DFT results

| crystal | space group | system | functional | atomic volume [Å³ per atom] | experimental value |
|---|---|---|---|---|---|
| C3 Ge1 Si3 Sn1 | No. 156 | +1.5% biaxial strain in the (10-10) plane | PBEsol | 14.2 | - |
| ordered Ba0.5Sr0.5ZrO3 | No. 38 | - | SevenNet-l3i5+D3(BJ) (machine-learned potential) | 14.9 | - |
| Sb4GaVO10 | Cm | - | PBE | 15.4 | - |
| Zn2STe | P-4m2 | - | Stillinger-Weber (force field) | 24.2 | - |
| Al12 Cu1 Ru1 | No. 38 | at 5 GPa | PET-OMat-S (machine-learned potential) | 15.2 | - |
| Al1 As5 Ga6 P2 | No. 8 | -1% uniaxial strain along [100] | SevenNet-l3i5 (machine-learned potential) | 22.7 | - |
| HfTiTa2Nb2C6 | P3m1 | +2.4% uniaxial strain along [0001] | PET-OMat-S (machine-learned potential) | 11.5 | - |
| Au3 Rb5 | No. 156 | - | RPBE | 55.2 | - |
| Hg1 K2 O2 | No. 139 | +0.5% uniaxial strain along [110] | PET-OMat-S (machine-learned potential) | 22.7 | unstrained Hg1 K2 O2 (I4/mmm): volume 21.42 Å³/atom (diffraction) |
| In3 Li1 | No. 221 | - | PBEsol | 22.5 | - |
| stannite Cu2ZnGeSe4 | I-42m | +1.5% biaxial strain in the (001) plane | PBE+D3(BJ) | 22.2 | unstrained Cu2ZnGeSe4 (I-42m): volume 21.73 Å³/atom (diffraction) |
| CdHg6Se3Te4 | R3m | - | Stillinger-Weber (force field) | 31.3 | - |